First-principles data

(130) Y$_4$TaN$_5$ surface [I4]; DFT-r2SCAN; surface energy γ 1.2 J/m^2
Na3AlTe3 [C2/m]; r2SCAN+rVV10; calculated electronic band gap 2.6 eV
WMo$_3$Te$_8$ [P6$_3$/mmc]; r2SCAN+rVV10; shear modulus 30 GPa; Young's modulus E 72 GPa
NaAg$_3$O$_4$ [P2$_1$/c], neutral v$_{O}$; DFT-r2SCAN; net moment change per monovacancy (ΔM$_{vac}$) 0.00 μB
Ta$_{19}$Nb$_4$TlBi [P4mm]; DFT-r2SCAN; average surface energy γ$_{avg}$ of the Wulff particle 0.57 J/m^2; dominant facet family's share of the equilibrium crystal shape (ECS) area 83 %; flatness of the Wulff polyhedron 8.73; elongation of the Wulff polyhedron 1; particle sphericity from the Wulff construction 0.47
dicopper selenide [P42$_1$2]; DFT-r2SCAN; net magnetic moment μ 0.0 μ_B/atom
AgBO2 [Cc]; DFT-r2SCAN; theoretical density 4.38 g/cm³; decomposition energy (negative if stable) 63 meV per atom; E$_{coh}$ 5.31 eV/atom
LiZnTaO$_4$ [Imma]; G₀W₀@r2SCAN (with r2SCAN's spin-orbit coupling added); calculated lowest direct energy gap at the G0W0 level including spin–orbit interaction 4.49 eV; calculated direct QP gap minus fundamental QP gap (G_0W_0, SOC included) 0.21 eV
TaW$_2$MoTcO$_{15}$ [P$\bar{1}$]; DFT-r2SCAN; shear modulus 30 GPa; Young's modulus E 71 GPa
gallium orthoborate [C2/c]; DFT-HSE06; calculated electronic band gap 5.7 eV
K$_{11}$CuSi$_{12}$O$_{12}$N$_{12}$ [P1]; r2SCAN+rVV10; E$_f$ -1.9 eV/atom
TiTcO$_4$ [P$\bar{4}$2$_1$m]; DFT-r2SCAN; theoretical density 5.40 g/cm³; decomposition energy (negative if stable) 8 meV per atom; E$_{coh}$ 6.21 eV/atom
(010) KTcO$_3$ surface [Cmmm]; DFT-r2SCAN; r2SCAN molecular adsorption energy of H$_2$ -0.11 eV
Zn$_2$In$_2$Al$_3$SbN$_8$ [P1]; r2SCAN+rVV10; theoretical density 5.65 g/cm³; E$_{coh}$ 4.47 eV/atom
tetragonal argentic oxide; DFT-r2SCAN; theoretical density 7.65 g/cm³; decomposition energy (negative if stable) -34 meV per atom; E$_{coh}$ 3.00 eV/atom; vs measured: AgO (P21/c): density = 7.5 g/cm³ (298 K)
Hf5Os6Ga2 [I4/mmm]; DFT-PBEsol; cell volume per atom 16 Å3/atom
MgInAlO$_4$ [P4$_1$22], neutral v$_{O}$; DFT-r2SCAN; net moment change per monovacancy (ΔM$_{vac}$) 0.00 μB
Ca$_2$Hf$_7$O$_{16}$ [P$\bar{3}$1m]; DFT-r2SCAN; shear modulus 96 GPa; Young's modulus E 246 GPa
(010) Rb$_4$Fe$_{16}$GeTe$_{19}$ surface [C2]; DFT-r2SCAN; surface energy γ 0.1 J/m^2
Ba$_4$Sb$_2$O$_9$ [P6$_3$/m]; DFT-r2SCAN; theoretical density 5.85 g/cm³; E$_{coh}$ 5.05 eV/atom
NaPd3P6 [C2/c]; DFT-PBEsol; cell volume per atom 17 Å3/atom
NiGe(OH)$_6$ [P2$_1$]; r2SCAN+U; shear modulus 23 GPa; Young's modulus E 61 GPa
V$_9$W$_5$Se$_{24}$ [Pmm2]; DFT-r2SCAN (remark: the magnetic order is undecided); highest magnetic moment on any atom 1.97 μB; magnetization 0.07 T; abs((N_↑ − N_↓)/(N_↑ + N_↓)) at E$_F$ 16 %
MnTcO$_5$ [I$\bar{4}$]; DFT-r2SCAN (remark: the magnetic order is undecided); highest magnetic moment on any atom 2.99 μB; magnetization 0.51 T; lowest energy among non-FM spin configurations, referenced to FM 1 meV per magnetic atom
disilicon dinitride oxide [Cmc2$_1$]; DFT-HSE06; calculated electronic band gap 6.6 eV
bismuth monotelluride [R$\bar{3}$m]; DFT-r2SCAN; theoretical density 7.77 g/cm³; decomposition energy (negative if stable) 99 meV per atom; E$_{coh}$ 2.41 eV/atom; DOS at the Fermi level 0.42 per eV per atom; vs measured: BiTe (tsumoite, P-3m1): density = 8.16 g/cm³ (natural mineral, directly measured)
Ca$_2$Cu(PO$_4$)$_2$ [C2/m]; r2SCAN+U+rVV10; net magnetic moment μ 0.0 μ_B/atom
Ba$_3$RuO$_6$ [P2$_1$/c]; r2SCAN+rVV10; net magnetic moment μ 0.0 μ_B/atom
HfZr$_3$N$_2$ [P$\bar{3}$m1]; DFT-r2SCAN (remark: the magnetic order is undecided); highest magnetic moment on any atom 0.06 μB; magnetization 0.09 T; abs((N_↑ − N_↓)/(N_↑ + N_↓)) at E$_F$ 20 %
KScIr$_5$Ge$_2$ [P4/mmm]; DFT-r2SCAN; theoretical density 11.77 g/cm³; decomposition energy (negative if stable) 103 meV per atom; E$_{coh}$ 5.79 eV/atom; DOS at the Fermi level 0.38 per eV per atom
Y3BiO6 [R-3], (0001) surface; DFT-r2SCAN (remark: with the H2O split); adsorption energy (E$_{ads}$) of H$_2$O -0.74 eV
La2O3 [C2/m]; DFT-r2SCAN; B$_0$ 78 GPa; vs measured: La2O3 (P-3m1): bulk modulus = 113 GPa (powder, high-pressure equation of state)